DFT results

According to PBEsol, harmonic, on the crystal relaxed again in that, chalcopyrite CuInS2 (I-42d) (remark: without LO-TO splitting) has a highest Γ-point phonon frequency of 320 cm⁻¹. Experiment gives it a highest zone-centre phonon of 328 cm⁻¹ (infrared spectroscopy).
At the rVV10 level, B1 NaBr shows an orientation-averaged shear modulus G of 13.0 GPa, a polycrystalline elastic modulus E of 33.1 GPa, a Poisson coefficient ν in the isotropic approximation of 0.268, a stiffness matrix element C11 of 50.1 GPa, a stiffness matrix element C12 of 10.6 GPa and a stiffness matrix element C13 of 10.6 GPa. As measured, NaBr (Fm-3m) has a shear modulus of 11.58 GPa (NaCl structure, polycrystal, 298 K, Voigt-Reuss-Hill average of single-crystal constants, from single-crystal elastic constants), a Young's modulus of 28 GPa (cubic, polycrystal, 293 K), a Poisson's ratio of 0.264 (NaCl structure, polycrystal, 298 K, Voigt-Reuss-Hill average of single-crystal constants, from single-crystal elastic constants), a C11 of 39.7 GPa (NaCl type, single crystal, 298 K) and a C12 of 9.7 GPa (rock-salt, single crystal, 293 K).
At the PBEsol level, olivine LiFePO4 shows a spin moment per Fe atom of 3.26 μB. As measured, LiFePO4 (Pnma) has an ordered moment of 4.09 μB (for Fe).
According to PBE0, TiOCl (Pmmn) has a bulk modulus B of 20 GPa. In experiments on it, the bulk modulus is 31 GPa (orthorhombic layered oxyhalide, ambient-pressure phase, 300 K, synchrotron x-ray powder diffraction).
According to rev-vdW-DF2, YbAgGe (P-62m) has an atomic volume of 20.5 A^3/atom. Measurements on it find a volume of 19.81 Å³/atom (diffraction).
According to HSE06+D3, Heusler Ni2NbSn has a heat of formation of -0.39 eV atom⁻¹.
At the HSEsol level, EuGa2Se4 (Fddd) shows a spin moment per Eu atom of 6.94 μB.
According to rVV10, Cs-I has a magnetic moment of 0.00 μB/atom.